Simulation summary

MoRbSbO6 [P4_1] / r²SCAN / formation energy -1.95 eV per atom
ZnNb2Li [P4/nmm] / PBEsol / shear modulus 20 GPa / Young's modulus 54 GPa
WSnO4 [C2/c] / r2SCAN+rVV10 / volume 14.3 Å³ per atom [experimental value: WSnO4 (Pnna): volume 13.65 Å³/atom (diffraction)]
NbTa2B3O12 [I4_1/amd] / r²SCAN / formation energy -2.89 eV per atom
Cr3CsS3 [Fmmm] / r²SCAN / lowest plasma frequency of any direction 0.46 eV / highest plasma frequency of any direction 2.43 eV / root-mean-square Fermi velocity 2.48 10⁵ m/s / resistivity times mean free path 33.0 10⁻¹⁶ Ω m² / resistivity times mean free path, along the best axis 21.5 10⁻¹⁶ Ω m² / resistivity times mean free path, along the worst axis 456.4 10⁻¹⁶ Ω m²
Ti6ScC3 [R-3m] / r²SCAN / highest vibration at Γ, without the longitudinal shift 635 cm⁻¹ / lowest optical vibration 58 cm⁻¹ / frequency of Sc in step with its own copies 120 cm⁻¹
SiP [P-3m1] / HSE06 / calculated band gap 2.01 eV [experimental value: SiP (Cmc21): band gap 1.71 eV]
ZrHf7O16 [P-1] / r²SCAN / density 9.55 g/cm³ / energy above competing phases 0 meV/atom / cohesive energy 7.78 eV/atom
Ta6Mg3O11 [P-3m1], temperature: 300 / Boltzmann equation in PET-MAD, on a structure that the potential relaxed and DFT didn't / share of the lattice thermal conductivity that is tunnelling between modes at 300 K by the Boltzmann equation in a learned potential 1.81 % / share of the heat-carrying phonons' scattering that is by four-phonon collisions at 300 K by the Boltzmann equation in a learned potential 2.6 % / free path beyond which half of the heat is carried at 300 K by the Boltzmann equation in a learned potential 77.6 nm / lattice thermal conductivity along a at 300 K by the Boltzmann equation in a learned potential 11.64 W/(m K) / lattice thermal conductivity along b at 300 K by the Boltzmann equation in a learned potential 11.64 W/(m K) / lattice thermal conductivity along c at 300 K by the Boltzmann equation in a learned potential 9.48 W/(m K)
Bi2La2SrO2 [I4/mmm] / r²SCAN / least plasma energy over polarisations 0.15 eV / ratio of the second-greatest to the greatest of the three principal plasma energies 1 / share of sunlight that a flat surface absorbs 46 % / transmittance of daylight through a film 10 nm thick 86 % / plasmonic quality −ε1/ε2 at 633 nm 0.00 / reflectance at 633 nm 60 %
Sr4Ge3O10 [I4/mmm] / r²SCAN / density 6.03 g/cm³ / energy above competing phases 78 meV/atom / cohesive energy 5.31 eV/atom
Zn15Mg2Ca2 [R-3m] / r²SCAN / calculated band gap 0.00 eV
VBe2N3 [P1] / r²SCAN / calculated least direct gap 2.21 eV
WO3 [Pbcm] / strained cells' levels (r2SCAN, without spin-orbit coupling) / electrons' deformation potential 7.4 eV
Y2Mo2O7 [I41/a] / r2SCAN+U / calculated least direct gap 1.26 eV / calculated band gap with spin-orbit coupling 0.87 eV
MnHf [Pm-3m] / r²SCAN / largest atomic moment 3.29 μB / magnetisation 0.78 T / size of the spin polarisation at Fermi level 59 % / lead of parallel spins over the best other order 4 meV per magnetic atom
Cd5MgAs4 [Ibca] / r2SCAN+rVV10 / volume 25.1 Å³ per atom
LiSiAsTe [Pca2_1] / r²SCAN / bulk modulus 34 GPa
TaTiCaLiO6 [R3] / r²SCAN / formation energy -3.16 eV per atom
Hg2PoSe [Cmmm] / HSE06 with spin-orbit coupling / band gap by HSE06 with spin-orbit coupling 0.13 eV / inversion energy by HSE06 (negative if inverted) -0.34 eV / topological band gap by HSE06 0.13 eV
V2NbSi (211) surface [P4_2/mmc] / r²SCAN / work function 3.94 eV
MnCaSiS4 [Pmn2_1] / r²SCAN / largest atomic moment 4.17 μB / magnetisation 0.00 T / lead of parallel spins over the best other order -6.2 meV per magnetic atom
GaIn7P8 [F-43m] / HSE06 / calculated band gap 1.41 eV
CaOs4B4 [P42/n] / r²SCAN / shear modulus 93 GPa / Young's modulus 248 GPa